## CsZnAs in C2/m, (010) surface, 6.3 Å film
HSE12s results
computed lowest direct band-gap energy E_dir: 1.271 eV

## perite (PbBiO2Cl), (110)-oriented surface, 20.4 Å thick
HSEsol results
computed lowest direct band-gap energy E_dir: 3.158 eV
observed: PbBiO2Cl (Cmcm): optical gap 2.45 eV (at an unstated temperature, by diffuse reflectance, on a powder)

## ScTaCo2Bi2(100) slab in Pmn21, 6.4 Å thick
HISS+SOC results
computed lowest direct band-gap energy E_dir: 0.514 eV

## germanium monosulfide in P3m1
rVV10 results
computed lowest direct band-gap energy E_dir: 1.320 eV
observed: GeS (Pnma): smallest direct gap 1.59 eV (single crystal, 295 K, photoreflectance)

## cadmium telluride(001) slab in Pnma, 11.5 Å thick
HSE06 results
computed lowest direct band-gap energy E_dir: 2.019 eV
observed: bulk CdTe (zincblende, F-43m): band gap 1.4 eV

## CdSn4Te5(110) slab in I4, 13.9 Å thick
HSE06 results
remark: doubtful
computed lowest direct band-gap energy E_dir: 0.828 eV

## Fr4RbBr5(100) slab in Immm, 10.2 Å thick
HSEsol results
computed lowest direct band-gap energy E_dir: 4.560 eV

## ZrSn2PtSe8 in C2
HSE06 results
computed lowest direct band-gap energy E_dir: 1.174 eV
direction-averaged hole mass mh (harmonic mean): 0.429 m_0

## GaAl2N3 in I-4m2
HISS results
computed lowest direct band-gap energy E_dir: 5.524 eV
observed: GaAl2N3 (alloy, P63mc): band gap 4.87 eV (film, optical transmittance and reflectance)

## TeO2 in Fdd2, (010) surface, 7.9 Å film
HSE06 results
computed lowest direct band-gap energy E_dir: 5.002 eV
observed: bulk TeO2 (alpha-TeO2 (paratellurite), P41212): smallest direct gap 3.79 eV (powder, diffuse reflectance spectroscopy)

## K4ZnSb2(10-10) slab in R-3m, 5.1 Å thick
r2SCAN+D3(BJ) results
computed lowest direct band-gap energy E_dir: 0.658 eV

## CuInO3(11-20) slab in R3m, 10.2 Å thick
r2SCAN+D4 results
remark: doubtful: the cells may differ in a second way, such as a distortion that only some of them made, so their differences needn't come from the stated change
computed lowest direct band-gap energy E_dir: 0.391 eV

## MgZn2Te3(100) slab in I-4m2, 10.9 Å thick
r2SCAN+D4 results
computed lowest direct band-gap energy E_dir: 2.368 eV

## K2NaScF6(100) slab in I4/m, 11.9 Å thick
HSE06 results
computed lowest direct band-gap energy E_dir: 6.838 eV

## Si4CGe3(11-20) slab in P3m1, 3.7 Å thick
rev-vdW-DF2 results
computed lowest direct band-gap energy E_dir: 0.734 eV

## plattnerite (lead(IV) oxide), (110)-oriented surface, 7.1 Å thick
HSE06 results
computed lowest direct band-gap energy E_dir: 1.339 eV

## RbTl2F7 in Cmmm
HSE06 results
computed lowest direct band-gap energy E_dir: 4.043 eV

## HgZn2S2Se(11-20) slab in R3m, 9.8 Å thick
r2SCAN+D3(BJ) results
computed lowest direct band-gap energy E_dir: 1.586 eV

## ordered Sb2SSe0.5Te1.5 in Cm, two-dimensional crystal, 2-layer slab
HSE06+D3(BJ) results
computed lowest direct band-gap energy E_dir: 0.539 eV
direction-averaged hole mass mh (harmonic mean): 0.832 m_0

## strontium zinc oxide in Pna21
optPBE-vdW results
computed lowest direct band-gap energy E_dir: 2.210 eV
observed: SrZnO2 (Pnma): band gap 3.95 eV (nanostructure, optical absorption edge)

## Cu2HfS3(110) slab in C2/m, 10.8 Å thick
PBEsol results
computed lowest direct band-gap energy E_dir: 0.877 eV

## NbReS4 in P-1
HSEsol results
remark: doubtful
computed lowest direct band-gap energy E_dir: 0.350 eV
observed: NbReS4 (alloy, P-6m2): optical gap 1.03 eV (1 layer, FTIR absorption onset)

## Cd2STe in Pmn21
HSE06 results
computed lowest direct band-gap energy E_dir: 1.222 eV

## BeZnS2 in I-42d
r2SCAN+D3(BJ) results
computed lowest direct band-gap energy E_dir: 3.563 eV